{"compound": "RbLiMgBr4", "space_group": "P21/m, no. 11", "method": "r2SCAN+rVV10", "energy above the ground-state hull [meV atom⁻¹]": 67, "cohesive energy [eV atom⁻¹]": 3.21, "volumetric mass density [g/cm³]": 3.39}
{"compound": "Rb2Nb3F9", "space_group": "C2/m, no. 12", "method": "r²SCAN", "heat of formation [eV atom⁻¹]": -3.0}
{"compound": "Sn4S5", "space_group": "I4/m, no. 87", "method": "r2SCAN+rVV10", "remark": "metallic, and in good metals electrons carry most of the heat", "B/G ratio": 2.43, "longitudinal sound velocity [km/s]": 4.15, "transverse speed of sound [km/s]": 2.14, "average sound velocity [km/s]": 2.40, "Debye temperature [K]": 247, "glass limit of κ_lat [W/m-K]": 0.56}
{"compound": "KAuS2", "space_group": "P4/mbm, no. 127", "method": "r2SCAN+rVV10", "computed minimum direct band gap [eV]": 1.59, "computed band gap including spin-orbit coupling [eV]": 1.21}
{"compound": "La2MgMnO6", "space_group": "C2/m, no. 12", "method": "r2SCAN+U", "energy above the ground-state hull [meV atom⁻¹]": 0.0, "volumetric mass density [g/cm³]": 6.45}
{"compound": "La2Pt4GeAs3", "space_group": "P-4m2, no. 115", "method": "r²SCAN", "mean imaginary part of the interband dielectric function from 800 to 2500 nm": 25}
{"compound": "PbBiO2(NO3)", "space_group": "Cm, no. 8", "method": "r2SCAN+rVV10", "closest N–O contact distance [angstrom]": 1.25, "closest Bi–O contact distance [angstrom]": 2.23, "closest Pb–O contact distance [angstrom]": 2.40}
{"compound": "Cs2Cu2HfTe4", "space_group": "C222, no. 21", "method": "r2SCAN+rVV10", "E(VB) − E(VB−1) [eV]": 0.31}
{"compound": "silver niobate", "space_group": "Cmcm, no. 63", "method": "r²SCAN", "r2SCAN band gap without spin-orbit coupling [eV]": 1.41, "lab value": "AgNbO3 (Pbcm): optical gap = 2.8 eV (roughly, at an unstated temperature, by optical absorption, on a polycrystal)"}
{"compound": "AgAu4Zn15", "space_group": "P4/mmm, no. 123", "method": "r²SCAN", "unscreened Drude plasma frequency ħω_p [eV]": 8.35, "lowest of the three principal unscreened plasma energies [eV]": 8.13, "lowest plasmon energy ħω_pl [eV]": 11.50, "−ε′/ε″ (633 nm)": 1.8, "fraction of incident sunlight absorbed by an opaque specimen [%]": 16, "visible light transmittance of a 10 nm film [%]": 20}
{"compound": "Sr3Mg2Ga4", "space_group": "C2/m, no. 12", "method": "r²SCAN", "unscreened Drude plasma frequency ħω_p [eV]": 3.18, "lowest of the three principal unscreened plasma energies [eV]": 2.44, "lowest plasmon energy ħω_pl [eV]": 11.16, "fraction of incident sunlight absorbed by an opaque specimen [%]": 44, "visible light transmittance of a 10 nm film [%]": 25, "width of the hyperbolic region [eV]": 0.00}
{"compound": "YBiO4", "space_group": "C2/c, no. 15", "method": "r²SCAN", "hydrostatic pressure coefficient of the energy gap [meV/GPa]": 17.4, "computed bandgap volume deformation potential α_V [eV]": -2.40, "computed V(∂E_g^dir/∂V) [eV]": -2.80, "bulk modulus [GPa]": 138}